Calculated properties

CaMgGe (Pnma)
functional: r²SCAN+rVV10
net magnetic moment μ: 0.00 μ_B/atom

Pt4Se3Br2 (I-4m2)
functional: HSE06
calculated direct gap E_g^dir: 1.56 eV

In3ICl2 (Cmcm)
functional: r²SCAN+rVV10
conduction-band density of states effective mass: 1.32 mₑ
lightest principal electron mass: 0.39 mₑ
heaviest principal electron mass: 0.62 mₑ
CB to CB+1 separation ΔE at the CBM k-point: 0.74 eV
density of states effective mass of holes m_dh: 0.81 mₑ
lowest hole effective mass in any crystal direction: 0.25 mₑ

NbS2Br2 (C2/m)
functional: DD-r²SCANH with spin-orbit coupling
calculated VBM–CBM gap: 2.87 eV

LaThTaO6 (P-62c)
functional: r²SCAN
electronic part of the relative permittivity (ε_el): 4.31
frequency of the lowest-lying optic mode at the zone centre: 61 cm⁻¹
max. Gamma-point phonon frequency (incl. LO/TO splitting): 766 cm⁻¹
mean polar phonon frequency: 146 cm⁻¹

anti-CdI2-type dititanium oxide (P-3m1), compare: structure
functional: RPBE
RPBE band gap: 0.00 eV

α-gallium germanium telluride
functional: HSE06
calculated VBM–CBM gap: 0.87 eV

Ca2VN3 (C2/c)
functional: r²SCAN+rVV10
mean atomic volume: 13.8 Å³/atom
expt.: volume 14.09 Å³/atom (293 K, diffraction)

gallium selenide (P2/m)
functional: r²SCAN+rVV10
formation enthalpy: -0.59 eV per atom
expt.: GaSe (phase not stated): formation enthalpy -161.2 kJ/mol

Be2ZrN2 (P-3m1)
functional: r²SCAN+rVV10
localized surface plasmon resonance quality factor −ε_1/ε_2 at 633 nm: 1.54
R(633 nm): 61 %

ZrRe2 (P6_3/mmc)
functional: r²SCAN
flat-surface solar absorptance: 38 %
localized surface plasmon resonance quality factor −ε_1/ε_2 at 633 nm: 0.13
R(633 nm): 66 %
visible light transmittance of a film 10 nm thick: 15 %
polarization-dependent reflectance difference (633 nm): 3 points
imaginary part of the interband dielectric function averaged over 800–2500 nm: 44.1

β-lead(II) oxide (Pbcm)
functional: r²SCAN
electronic part of the relative permittivity (ε_el): 5.69
wavenumber of the softest optical phonon: 50 cm⁻¹
max. Gamma-point phonon frequency (incl. LO/TO splitting): 535 cm⁻¹

nitrosyl chloride (Pnma)
functional: r²SCAN+D4
principal component of the electric field gradient at the chlorine nucleus: 11.17 10²¹ V/m²
EFG asymmetry parameter η at Cl: 0.88
³⁵Cl nuclear quadrupole resonance frequency: 12.39 MHz
³⁵Cl NQCC: 22.07 MHz

InSnSbO6 (P312)
functional: r²SCAN
ρ: 6.81 g/cm³
decomposition energy (negative if stable): 53 meV/atom
cohesive energy E_c: 4.52 eV per atom

NiZnAs (F-43m)
functional: r²SCAN
ρ_ph(300 K) along the best-conducting direction (r2SCAN): 18.93 uOhm cm
r2SCAN electrical resistivity anisotropy ratio (max/min): 1
phonon-limited electrical resistivity at 77 K from the Ziman formula: 3.52 uOhm cm
phonon-limited temperature coefficient of resistivity α (r2SCAN, 300 K): 0.35 % per K
Drude relaxation time at 300 K (r2SCAN): 6.5 fs
plasma energy ħω_p (r2SCAN): 6.30 eV

Sc4Zr4Pt7Cu (P-43m)
functional: PBEsol
net magnetic moment μ: 0.00 μ_B/atom

K2Ni3Te4 (Fmmm)
functional: derived from perturbation theory for the dielectric response (r²SCAN)
maximum refractive index n over all polarization directions: 3.31
average Born effective charge of Ni: -0.22 e

LaZn2 (Imma)
functional: PBEsol
clean-limit coherence length: 68 nm
λ⟨ω²⟩: 102 meV²
relative width of the superconducting gap distribution on the Fermi surface: 24 %
intrinsic London penetration depth: 70 nm
electron-phonon-coupling-weighted log-average phonon energy: 9.3 meV

thallium bismuth sulfide (R3m)
functional: HSE06
calculated direct gap E_g^dir: 1.01 eV
expt.: TlBiS2 (R-3m): band gap 0.4 eV

LiZnGe (P4/nmm)
functional: PBEsol
formation enthalpy: -0.20 eV per atom

Li4(I2)(TeO3)2 (P2_1/c)
functional: r²SCAN+rVV10
mean atomic volume: 18.9 Å³/atom

cesium tin fluoride (R3c)
functional: r²SCAN, of the electrons alone, at long wavelengths
RI: 1.598
optical anisotropy Δn: 0.000

In5Te6Cl3 (Pm)
functional: DD-r²SCANH with spin-orbit coupling
DD-r2SCANH minimum direct gap minus fundamental gap: 0.00 eV

LaLuSe3 (Cmcm), temperature: 300
functional: Boltzmann equation in PET-MAD, on a structure that the potential relaxed and DFT didn't
average phonon thermal conductivity at 300 K from Boltzmann transport with an ML potential: 2.26 W/m-K
lattice contribution to the thermal conductivity at 300 K, maximum over all directions (Boltzmann transport, machine-learnt potential): 3.02 W/m-K
lattice contribution to the thermal conductivity at 300 K, minimized over direction (Boltzmann equation, ML interatomic potential): 1.80 W/m-K
κ_ph anisotropy ratio (max/min, 300 K, MLFF + BTE): 1.67
mean lattice contribution to the thermal conductivity at 300 K with all elements monoisotopic (Boltzmann equation, machine-learnt potential): 2.30 W/m-K
average phonon linewidth-to-frequency ratio at 300 K from the Boltzmann transport equation with a machine-learned interatomic potential: 1.5 %

Mg3V2B2O4 (R-3m)
functional: r²SCAN
harmonic ρc_v(298 K) from r2SCAN: 3.30 MJ/(m³·K)

BiMgO(BO3) (Pnma)
functional: DD-r²SCANH with spin-orbit coupling
calculated VBM–CBM gap: 5.19 eV

InNbTe2 (P6_3/mmc)
functional: r²SCAN
net magnetic moment μ: 0.00 μ_B/atom

Pb2ThSi2O8 (R-3m)
functional: r²SCAN, of the electrons alone, at long wavelengths
optical anisotropy Δn: 0.013
RI: 2.120

BaCd2Sn2 (I4/mmm)
functional: r²SCAN
formation enthalpy: -0.43 eV per atom

LiB3 (I4/mcm)
functional: DD-r²SCANH
DD-r2SCANH minimum direct gap minus fundamental gap: 0.00 eV

tetragonal lanthanum vanadate
functional: r²SCAN
remark: without LO-TO splitting
highest optical phonon frequency at Γ: 883 cm⁻¹
expt.: LaVO4 (monoclinic monazite, P21/c): highest zone-centre phonon 874.1 cm⁻¹ (powder, 300 K, Raman spectroscopy)

AgNbSiO5 (Cc)
functional: DD-r²SCANH with spin-orbit coupling
DD-r2SCANH minimum direct gap minus fundamental gap: 0.05 eV